Simulation summary

compound & symmetry & case & functional & remark & result & measured \\
\hline
zirconium nitride & No. 194 & (0001) biaxial strain, ε = +1.6% & PET-OMAD-S (machine-learned potential) & - & total energy per atom referenced to zero strain 9.243 meV per atom; half-trace of the in-plane stress tensor (compression negative) 7.845 GPa & - \\
ordered In0.5Ga0.5Se & No. 160 & - & PET-MAD-S 1.6+D3(BJ) (machine-learned potential) & - & G_H 18.12 GPa; aggregate Young's modulus Y (VRH) 45.63 GPa; elastic constant C11 82.22 GPa; elastic constant C12 23.71 GPa; elastic constant C13 11.76 GPa; elastic constant C33 43.07 GPa & - \\
ordered In0.25Ga0.75Sb & No. 160 & at 8 GPa & DFT-PBE & - & frequency of the lowest Γ-point optical mode (negative values denote imaginary frequencies) 14.15 cm-1 & - \\
ZrSnSe4 & - & nanosheet, in-plane ε_xx = ε_yy = +1% & PET-OMat-S (machine-learned potential) & - & total energy per atom referenced to zero strain 1.741 meV per atom; mean in-plane stress (σ_xx + σ_yy)/2 (negative in compression) 0.635 N/m & - \\
MnP-type nickel monosilicide & No. 62 & [001] axis strained uniaxially by -1% & DFT-PBE & - & length of lattice vector a 5.146 Å; unit-cell parameter b 3.410 Å; unit-cell edge length c 5.547 Å; crystallographic density D_x 5.922 g cm⁻³; average distance from each atom to its closest neighbor 2.286 Å; shortest Ni–X distance (X in the first shell) 2.286 Å & NiSi (Pnma): a = 5.175, b = 3.332, c = 5.609 Å (diffraction, on the paper's own axes); unstrained NiSi (orthorhombic, Pnma): density 5.92 g/cm³ (theoretical density) \\
Ba2SrTi3O9 & Amm2 & -1.5% biaxial strain in the (001) plane & rigid-ion Morse (force field) & doubtful & cell volume per atom 12.3 Å³/atom & - \\
half-Heusler ErNiSb & F-43m & - & DFT-PBE & doubtful & DOS within ~0.2 eV of E_F 5.652 states/eV per atom; degree of spin polarisation around E_F -95.81 % & - \\
alpha-quartz SiO2 & P3221 & -1% biaxial strain in the (0001) plane & non-SCC DFTB (tight binding) & - & cell volume per atom 12.1 Å³/atom & unstrained SiO2 (P3221): volume 12.56 Å³/atom (298 K, diffraction) \\
Cu4TiS4 & No. 121 & - & DFT-PBEsol & - & cell volume per atom 16.7 Å³/atom & - \\
ordered PbS0.5Te0.5 & No. 6 & - & PET-OMAD-S (machine-learned potential) & - & cell volume per atom 31.0 Å³/atom & - \\
VWO5 & No. 107 & - & DFT-PBE & - & cell volume per atom 16.8 Å³/atom & - \\
ordered Al0.5In1.5O3 & No. 146 & - & r2SCANh & - & calculated minimum direct band gap 3.553 eV & - \\
CaSnO2S & No. 123 & - & DFT (r2SCAN) & doubtful & DOS within ~0.2 eV of E_F 0.028 states/eV per atom & - \\
Ru3RhCo2Al6 & Cmmm & +1.6% biaxial strain in the (001) plane & DFT (r2SCAN) & - & length of lattice vector a 5.936 Å; unit-cell parameter b 17.79 Å; unit-cell edge length c 2.934 Å; crystallographic density D_x 7.351 g cm⁻³; average distance from each atom to its closest neighbor 2.540 Å; shortest Co–X distance (X in the first shell) 2.522 Å & - \\
Sr2HfGeO6 & No. 225 & - & B3LYP & - & calculated energy gap 6.83 eV & - \\
ZrSi3O8 & No. 115 & - & SevenNet-0 (machine-learned potential) & - & enthalpy of formation -2.88 eV/atom & - \\